ordered CdSe0.5Te0.5 (#156), (11-20) in-plane biaxial strain of -1.5%
functional: HSE06@PBE
calculated smallest valence-to-conduction band gap at the same k-point: 0.975 eV

PdAuAgBi (#166)
functional: PBE
density of electronic states g(E) within roughly 0.2 eV on either side of the Fermi level: 0.322 states/eV per atom

L12 PaIr3, (001) in-plane biaxial strain of +1.2%
functional: r2SCAN
density: 19.73 g/cm3
average nearest-neighbour interatomic distance: 2.876 Å
shortest Pa nearest-neighbour distance: 2.876 Å
longest Pa bond length in the first coordination shell: 2.908 Å
strain along the (001) plane normal: -1.038 %

InSbS4 (Cmmm)
functional: PBE
remark: without LO-TO splitting
highest phonon wavenumber at q = 0 (without LO–TO splitting): 323 1/cm

ZrSe2 (P21/c)
functional: r²SCAN+rVV10
remark: doubtful: it includes the strain energy of another functional's geometry
formation energy per atom: -1.48 eV per atom

rock-salt magnesia, +2.4% (001) biaxial strain, out-of-plane dimension fixed
functional: PBE
average nearest-neighbour interatomic distance: 2.123 Å
shortest O nearest-neighbour distance: 2.123 Å
longest O bond length in the first coordination shell: 2.174 Å

8H-ZnS (P63mc), +4.5% uniaxial strain along [0001]
functional: Stillinger-Weber (force field)
ΔE vs. the undeformed cell: 8.056 meV per atom
uniaxial stress σ (positive in tension): 3.152 GPa

3R-ScCuO2, ε = +2.4% along [0001], all other strain components zero
functional: MS2
calculated smallest valence-to-conduction band gap at the same k-point: 2.202 eV
experiment: unstrained ScCuO2 (3-layer polytype, R-3m): optical gap 3.88 eV (powder, UV-vis absorption spectra)

Pb2SnHg2S5 (#160)
functional: LDA
cell volume per atom: 22.7 Å³/atom

AgTaO3 (R-3c)
functional: PBE
remark: doubtful: it includes the strain energy of another functional's geometry
formation energy per atom: -1.98 eV per atom

Sr2ScNbO6 (#87), -1.5% uniaxial deformation along [100]
functional: WC
ΔE vs. the undeformed cell: 2.001 meV per atom
uniaxial stress σ (positive in tension): -3.294 GPa

RuPt (#187), under an applied pressure of 4 GPa
functional: r2SCAN
cell volume per atom: 14.3 Å³/atom